First-principles data

PdO<sub>2</sub> (I4<sub>1</sub>/amd, tetragonal), -1.5% axial strain in the [001] direction
functional: PBE
density of states within about 0.2 eV of the Fermi energy: 0.590 states/eV per atom
strain energy: 2.026 meV atom⁻¹
uniaxial stress (tension positive): -2.962 GPa

B2 TiRu (Pm-3m, cubic)
functional: PBE
density of states within about 0.2 eV of the Fermi energy: 0.259 states/eV per atom
Fermi-surface average of v<sub>F</sub>: 7.054 10⁵ m/s
orientationally averaged unscreened plasma frequency: 4.766 eV
bulk resistivity × MFP, directional mean: 15.22 10⁻¹⁶ Ω m²

trigonal Te, -2.4% (0001) biaxial strain
functional: PET-OMat-S+D3(BJ) (machine-learned potential)
volume per atom: 32 Å^3/atom
measured: unstrained Te (P3121): volume = 34.00 Å³/atom (diffraction)

RhTe (F-43m, cubic)
functional: PBEsol
density of states within about 0.2 eV of the Fermi energy: 0.880 states/eV per atom
Fermi-surface average of v<sub>F</sub>: 6.598 10⁵ m/s
structural energy difference relative to the P63/mmc form: 328.1 meV atom⁻¹

InB<sub>3</sub>P<sub>4</sub> (P-43m, cubic), +0.8% axial strain in the [111] direction
functional: CHGNet 0.3.0+D3(BJ) (machine-learned potential)
strain energy: 0.259 meV atom⁻¹
uniaxial stress (tension positive): 0.715 GPa

Fe<sub>2</sub>CoAu (P4/mmm, tetragonal)
functional: EAM (force field)
remark: without LO-TO splitting
highest phonon wavenumber at q = 0 (without LO–TO splitting): 260 cm⁻¹

Mn<sub>3</sub>Ag<sub>2</sub>Cu (P3m1, trigonal)
functional: PET-OMat-S (machine-learned potential)
incompressibility: 84 GPa

FeMn<sub>3</sub> (Pmmm, orthorhombic)
functional: PBEsol
remark: doubtful
density of states within about 0.2 eV of the Fermi energy: 1.565 states/eV per atom
Fermi-surface average of v<sub>F</sub>: 2.691 10⁵ m/s

Co<sub>2</sub>NiSn (Fm-3m, cubic)
functional: PBEsol
remark: without LO-TO splitting
highest phonon wavenumber at q = 0 (without LO–TO splitting): 249 cm⁻¹

ZrMoSe2Te2 (Pm), on the lattice of TiMoSe2Te2
functional: PBE
density of states within about 0.4 eV of the Fermi energy: 0.643 states/eV per atom

SiSn (Cm)
functional: PBEsol
mean Sn-site bond distance (CN = 4): 2.679 angstrom

HfN (P6<sub>3</sub>/mmc, hexagonal)
functional: r²SCAN
remark: doubtful
Fermi-surface average of v<sub>F</sub>: 5.152 10⁵ m/s

ZrTiSe<sub>2</sub>Te<sub>2</sub>, nanosheet, biaxial in-plane strain ε = +3%
functional: r²SCAN
mean in-plane 2D stress (positive = tensile): 1.739 N/m

ordered Cd<sub>0.5</sub>Zn<sub>0.5</sub>Se (R-3m, rhombohedral)
functional: vdW-DF-C09
remark: doubtful
density of states within about 0.2 eV of the Fermi energy: 0.199 states/eV per atom

Cu2NiSn (Pmmn)
functional: PBE
density of states within about 0.2 eV of the Fermi energy: 0.442 states/eV per atom

Ce<sub>2</sub>ZnZrO<sub>6</sub> (Fm-3m, cubic)
functional: HSE06
highest spin moment of any atom: 0.984 Bohr magnetons